First-principles data

Task: estimate the r2SCAN+U+rVV10 result for MnCrSeO6(001) surface [No. 18].
Answer: IP 7.51 eV

Q: What does DFT-r2SCAN give for Ag5Ga2 [No. 15]?
A: The heat of formation is 0.01 eV per atom.

Task: estimate the DFT-HSE06 result for Ag16InGa7B8Se32 [No. 82].
Answer: theoretical E_gap 1.86 eV

Task: estimate the DFT-r2SCAN result for CaLaAuSi3 [No. 69].
Answer: heat of formation -0.80 eV per atom

Task: estimate the DFT-r2SCAN result for Mg2SnGeN4 [Pc].
Answer: magnetic moment per atom 0.00 μB/atom

Q: What does r2SCAN+rVV10 give for BiAl(BO3)2 [No. 5]?
A: The energy of the self-trapped hole level above the valence band maximum is 2.42 eV and the STH binding energy is 0.82 eV.

Task: estimate the a search for hops corrected in HSE06 (with a learned potential, which alone relaxed some or all structures) result for ZnAl2GeN4 [No. 121] (ion: Cu, by: interstitial, directions: 1).
Answer: HSE06 migration barrier of interstitial Cu along the lowest-energy path 1.375 eV

Q: What does DFT-r2SCAN give for HgPo(311) surface [No. 225]?
A: The E_surf is 0.18 J/m².

Q: What does DFT-PBEsol give for Ta2Ni3Rh3 [No. 47]?
A: The bulk modulus B_0 is 266 GPa.

Task: estimate the HSE06+D3 result for Cu2SiS3 [No. 36].
Answer: magnetic moment per atom 0.00 μB/atom

Q: What does DFT-r2SCAN give for Co16Ru47Cu [No. 8]?
A: The heat of formation is 0.14 eV per atom.

Q: What does DFT-r2SCAN give for ZrInSn(010) surface [No. 63]?
A: The E_vac − E_F is 4.01 eV.

Task: estimate the DFT-r2SCAN result for L10 CoPd.
Answer: highest magnetic moment on any atom 2.17 Bohr magnetons, magnetization 1.06 T, abs((N_↑ − N_↓)/(N_↑ + N_↓)) at E_F 64 % and E(lowest non-FM order) − E(FM) 72 meV per magnetic atom
In the lab, Co0.5Pd0.5 (alloy, Fm-3m) shows an ordered moment of 1.97 μB (for Co, magnetic diffuse neutron scattering). In the lab, CoPd (phase not stated) shows a saturation moment per atom of 1.16 μB.

Task: estimate the DFT-HSE06 result for ZnGaPS [No. 25].
Answer: theoretical minimum direct band gap 1.87 eV

Q: What does r2SCANh give for BaSn3O4 [No. 190]?
A: The V/N is 19.4 A^3/atom.

Task: estimate the DFT-r2SCAN result for β-Ag2MoO4(311) surface.
Answer: E_surf 0.50 J/m²

Task: estimate the r2SCANh result for Sn7SiO16 [No. 5].
Answer: V/N 11.2 A^3/atom

Q: What does DFT-r2SCAN give for the (331) surface of LiRh2As [Fm-3m]?
A: The E_vac − E_F is 3.83 eV.

Q: What does r2SCAN+rVV10 give for CaY2Te3(10-12) surface [No. 164]?
A: The E_surf is 0.53 J/m².

Q: What does DFT-r2SCAN give for MgSi [P21/m]?
A: The ρλ product is 31.1 10⁻¹⁶ Ω m², the (ρλ)_min (best transport axis) is 23.2 10⁻¹⁶ Ω m², the resistivity times electron mean free path along the axis where the product is largest is 60.5 10⁻¹⁶ Ω m² and the degree of current spin polarization (negative when minority-spin dominated) is 0.00 %.

Task: estimate the r2SCAN+rVV10 result for HfNbB4 [Immm].
Answer: heat of formation -0.94 eV per atom

Q: What does r2SCANh give for Cu18Sc17InO36 [No. 164]?
A: The V/N is 12.7 A^3/atom.

Q: What does DFT-r2SCAN give for CaMo2O4 [I-4m2] (remark: without LO-TO splitting)?
A: The highest optical phonon frequency at Γ is 659 cm-1.

Task: estimate the BEEF-vdW result for Ca2Rh2Sb [No. 15] (compare: mixture).
Answer: BEEF-vdW formation energy -0.696 eV per atom, BEEF-vdW ensemble standard deviation of the formation energy 0.141 eV per atom, ensemble error estimate for the energy with respect to the mixture of competing phases 12 meV per atom and fraction of ensemble samples in which its formation from the competing phases is energetically favourable 1 %